antifluorite SnMg2 / PW91 / volume per atom: 26.5 Å³/atom; vs experimental value: volume 25.73 Å³/atom (diffraction)
Al5GaN3As3 in No. 156 / MACE-MPA-0 (machine-learned potential) / C44: 39.62 GPa / Hill-averaged Poisson ratio: 0.346 / longitudinal sound speed in the polycrystalline material: 6.157 km s⁻¹ / transverse sound velocity v_t of the polycrystalline aggregate: 2.987 km s⁻¹ / Θ_D (elastic): 396.3 K
PdCo3 in No. 187 / DFT-PBEsol / volume per atom: 11.6 Å³/atom
As2GaN3 in No. 156 / DFT-PBEsol (remark: without LO-TO splitting) / ω_max(Γ): 799 cm⁻¹
MnRbCsH6 in No. 216 / DFT-PBEsol (remark: doubtful) / frequency of the lowest Γ-point optical mode (negative values denote imaginary frequencies): 60.57 cm⁻¹
MoNbS4 in No. 8 / rVV10 / K_0: 55 GPa
SbSI in P21/m / PBE+D3(BJ) / volume per atom: 31.6 Å³/atom; vs experimental value: SbSI (Pnma): volume 29.49 Å³/atom (diffraction)
MoSSe in No. 187, -1.5% equibiaxial strain in (0001) / DFT (LDA) / hole conductivity effective mass (directional harmonic mean): 0.928 m_0 / E_strain: 7.187 meV per atom / average in-plane stress (σ_xx + σ_yy)/2 (tensile > 0): -4.207 GPa